MnNi2Zn2 [C2/m]; r2SCAN; volume per atom: 12.1 Å³ per atom
CaLaMnCrO6 [Pc]; r2SCAN+U; volume per atom: 11.1 Å³ per atom
PaFr2OCl5 [I4mm]; r2SCAN+rVV10; volume per atom: 32.5 Å³ per atom
Co9MnV2 [P4/mmm]; r2SCAN; volume per atom: 11.2 Å³ per atom
VInCaCl6 [P312]; r2SCAN+U+rVV10; volume per atom: 28.6 Å³ per atom
AuMnLa2N [P4/mmm]; r2SCAN; volume per atom: 21.4 Å³ per atom
ZrYSb2 [R-3m]; r2SCAN+rVV10; volume per atom: 26.8 Å³ per atom
La2Ni4Ga3Sn [P-4m2]; r2SCAN; volume per atom: 18.1 Å³ per atom
Y2ZrSe5 [Pnma]; r2SCAN; volume per atom: 23.5 Å³ per atom
CoZrC [P-62m]; r2SCAN; volume per atom: 11.4 Å³ per atom
Sn2FeF6 [P-1]; r2SCAN+U+rVV10; volume per atom: 14.6 Å³ per atom
NiYBaTe3 [C2/m]; r2SCAN+rVV10; volume per atom: 30.5 Å³ per atom
Ga2BaAs2O7 [R32]; r2SCAN; volume per atom: 17.3 Å³ per atom
Mn4MgSi8O22 [P1]; r2SCAN+U; volume per atom: 12.0 Å³ per atom
Cd5As3O12Cl [P63/m]; r2SCAN; volume per atom: 13.7 Å³ per atom
RhLiP [P4/nmm]; r2SCAN; volume per atom: 15.0 Å³ per atom
Ru5FeSc2B2 [P4/mbm]; r2SCAN; volume per atom: 12.9 Å³ per atom
Rh3Sr2 [Cmce]; r2SCAN; volume per atom: 22.4 Å³ per atom
Zn3Ba2Si4 [C2/m]; r2SCAN; volume per atom: 21.5 Å³ per atom
CaRh2Al [P4/mmm]; r2SCAN; volume per atom: 16.2 Å³ per atom
HgCsCl3 [P32]; r2SCAN+rVV10; volume per atom: 30.8 Å³ per atom; vs expt.: HgCsCl3 (P21/c): volume 31.11 Å³/atom (diffraction)
ZnRh9Fe2 [P4/mmm]; r2SCAN; volume per atom: 13.5 Å³ per atom
Bi2CoLa6 [Amm2]; r2SCAN+rVV10; volume per atom: 31.9 Å³ per atom
SnVRh2 [I4/mmm]; r2SCAN; volume per atom: 15.2 Å³ per atom; vs expt.: volume 15.04 Å³/atom (diffraction)